Computed values

GGA-PBE predicts that Sc2BeC2 in I4/mmm has a net magnetic moment μ of 0.00 Bohr magnetons per atom.

r²SCAN+U predicts that Fe3La4O12 in P-1, #2 has a net magnetic moment μ of 0.63 Bohr magnetons per atom.

r2SCAN meta-GGA gives Bi2BrO4Tl in P4/mmm, #123 an enthalpy of formation of -1.14 eV/atom.

r2SCAN meta-GGA gives MgSnN2 in P4/mmm an average volume per atom of 11.0 Å^3/atom.

r2SCAN meta-GGA predicts that AuInBi in F-43m has an enthalpy of formation of -0.07 eV/atom.

r2SCAN meta-GGA gives Ca3TeO6 (calcium orthotellurate) in R-3, #148 an average volume per atom of 14.1 Å^3/atom.

the RPA on formation and cohesion (on PBEsol's orbitals) predicts that GeLaRh in P213, #198 has a RPA energy of formation ΔEf of -0.82 eV/atom.

r2SCAN meta-GGA predicts that LuHfPt4Sn2 in P63/mmc has a net magnetic moment μ of 0.00 Bohr magnetons per atom.

r2SCAN meta-GGA predicts that Ge3Sb3VZr2 in P4/nmm, #129 has an enthalpy of formation of -0.47 eV/atom.

GGA-PBE gives CCrRh6Sc in F-43m, #216 a theoretical density of 9.80 g/cm3, a decomposition energy (negative if stable) of 8 meV per atom, a cohesive energy of the solid of 5.94 eV/atom and a density of states at the Fermi level of 0.90 per eV per atom.

GGA-PBE gives AsP2Y4 in C2/c, #15 an average volume per atom of 25.8 Å^3/atom.

r²SCAN+D4 gives NO2 (nitrogen dioxide) in P63mc, #186 an average volume per atom of 12.9 Å^3/atom. Measurements on NO2 (P21/c) find a volume of 13.54 Å³/atom (228 K, diffraction).

r2SCAN meta-GGA predicts that Cu11O6 in P-3m1, #164 (species: H2 O2) has an energy liberated on incorporation of H2 of 1.61 eV per molecule, a H2 uptake by weight in the first reaction step of 1.52 %, an energy liberated on incorporation of O2 of 3.04 eV per molecule and an O2 uptake by weight in the first reaction step of 10.1 %.

r2SCAN meta-GGA predicts that D024 HfPd3 has an average volume per atom of 15.8 Å^3/atom. In the lab, it shows a volume of 15.57 Å³/atom (diffraction).

r²SCAN+rVV10 predicts that Cl6NiPd in R-3, #148 has a shear modulus μ of 29 GPa and a modulus of elasticity in tension of 73 GPa.

r²SCAN+U predicts that VO (vanadium monoxide) in Cm, #8 has an average volume per atom of 10.1 Å^3/atom. As measured, VO (Fm-3m) has a volume of 8.74 Å³/atom (diffraction).

r2SCAN meta-GGA predicts that CeNiSi in I41md, #109 has a theoretical density of 6.65 g/cm3, a decomposition energy (negative if stable) of 3 meV per atom, a cohesive energy of the solid of 5.17 eV/atom and a density of states at the Fermi level of 1.29 per eV per atom.

GGA-PBE gives Ge2Th3 in P4/mbm, #127 a net magnetic moment μ of 0.00 Bohr magnetons per atom.

r2SCAN meta-GGA gives BNaO6Si2 in I-4, #82 an enthalpy of formation of -2.75 eV/atom.

r²SCANh gives KMgP in P4/nmm, #129 an average volume per atom of 24.9 Å^3/atom.

r²SCAN+rVV10 predicts that C13O3Rb4 in Pm, #6 has a theoretical density of 3.03 g/cm3, a decomposition energy (negative if stable) of 50 meV per atom, a cohesive energy of the solid of 6.17 eV/atom and a density of states at the Fermi level of 0.23 per eV per atom.

r2SCAN meta-GGA gives MoOsIr in P21/m an enthalpy of formation of -0.24 eV/atom.

r2SCAN meta-GGA predicts that BiBrCdO2 in C2/m, #12 has an enthalpy of formation of -1.24 eV/atom.

r²SCAN+D4 gives GeI2La2 in R-3m, #166 a theoretical density of 5.26 g/cm3 and a decomposition energy (negative if stable) of -20 meV per atom.